DFT results

Formula & Symmetry & System & Theory & Remark & Result & expt. \\
\hline
Pt₂Ni₃ & - & thin film exposing the (100) face, thickness ≈ 8 Å, indexed as {211} in the underlying cubic cell, Mn substituted for the outermost Pt & DFT (PBEsol) & - & net moment 1.30 μB per atom & - \\
CuI & P4/nmm & - & r2SCAN+D3(BJ) & - & hole mass (harmonic mean over directions) 0.593 m_e & CuI (γ, F-43m): hole mass = 1.4 m_e \\
α-quartz SiO₂ & - & - & PBE+D3(BJ) & - & volume 12.3 Å³ per atom & volume = 12.62 Å³/atom (diffraction) \\
Pt₃CoGe₂Si₂ & No. 6 & - & DFT (PBE) & - & density of states within about 0.4 eV of the Fermi level 0.298 states/eV per atom & - \\
SnSi₂CGe₂(010) surface & No. 44 & 7.7 Å thick film & DFT (PBE) & doubtful: it includes the strain energy of another functional's geometry & surface energy 0.87 J/m² & - \\
BiSbTe₃ & No. 11 & - & PBE+D3(BJ) & - & lattice constant a 7.501 Å; lattice constant b 4.327 Å; lattice constant c 10.36 Å; density 7.259 g/cm³; mean distance to the nearest neighbour 3.034 Å; β of the conventional cell 103.9 ° & - \\
In₃GaSb₄(010) surface & No. 8 & 11.5 Å thick film & vdW-DF-cx & - & electron affinity 3.94 eV & - \\
Sn₂SiGe₃(100) surface & No. 44 & d_slab = 6.3 Å, hydrogen termination & DFT (PBEsol) & - & distance between the film's outermost nuclei other than H 4.221 Å; shortest distance between two atoms other than H 2.388 Å & - \\